Calculated properties

Cd5BeS3Se3 (P3m1) was studied in PET-MAD-S 1.6 (machine-learned potential), where its shear modulus (Hill average) equals 16.34 GPa, its Young's modulus (Hill average) equals 44.73 GPa, its elastic constant C11 equals 73.59 GPa, its elastic constant C12 equals 45.56 GPa, its elastic constant C13 equals 42.56 GPa and its elastic constant C33 equals 107.1 GPa.
KSb (P21/c) was studied in PET-OMAD-S (machine-learned potential), where its volume equals 37.2 Å³ per atom. In the lab, it shows a volume of 37.95 Å³/atom (diffraction).
MgAlInGeO6 (R3) was studied in r2SCAN, where its volume equals 10.1 Å³ per atom.
Within r2SCAN, BeMg3S4 (P-43m) is found to have a formation energy of -1.49 eV per atom.
CsHfBr3 (P6_3/mmc) was studied in PBEsol, where its lowest optical phonon at the zone centre (negative if imaginary) equals 14.16 cm⁻¹.
Within r2SCAN, Sc5P4S (I4/mmm) (at 6 GPa) is found to have a change in volume of -5.121 %.
KLiCrO4 (I-4) (+2% (001) biaxial strain, out-of-plane dimension fixed) was studied in HSE03, where its calculated smallest direct gap equals 4.372 eV.
Sc3Pd2Al3Ga (P-6) was studied in HSE06, where its density of states within about 0.2 eV of the Fermi level equals 0.452 states/eV per atom.
Ir4In3Pb3 (P2/m) was studied in SCAN, where its density of states within about 0.2 eV of the Fermi level equals 0.385 states/eV per atom.
Within r2SCAN+SOC, Mg3Pd4Ga2 (P-3m1) (+2.4% biaxial strain parallel to (0001)) is found to have a calculated band gap of 0.00 eV.
MnFe4Co2Pt (I4/mmm) (same cell size and shape as MnFe4Co2Ni) was studied in r2SCAN, where its density of states within about 0.2 eV of the Fermi level equals 0.423 states/eV per atom, its spin polarisation near the Fermi level equals -27.19 %, its largest spin moment on one atom equals 2.986 μB and its orbital moment of the most magnetic element equals 0.051 μB.
Within r2SCAN, TaTi2Mo13 (P4/mmm) is found to have a volume of 15.7 Å³ per atom.
Within HSE06, ScAlBr6 (Fm-3m) (remark: doubtful) is found to have a hole mass (harmonic mean over directions) of 0.975 m_e.
Within HSE06, SnHgZn2Te2Se2 (P1) (remark: doubtful) is found to have a mean electron effective mass of 0.48 electron masses.
CoPt4Ni3Si4 (Pm) (-1.5% biaxial strain in the (001) plane) was studied in r2SCAN, where its longest distance from Ni to its first shell of neighbours equals 2.853 Å and its strain normal to the (001) plane equals 1.732 %.
Within PBEsol, cubic K2TeCl6 is found to have a lowest optical phonon at the zone centre (negative if imaginary) of -45.66 cm⁻¹, a mean electronic relative permittivity of 3.467, a long-wavelength refractive index (mean over directions) of 1.862 and a birefringence (extraordinary less ordinary index) of 0.000.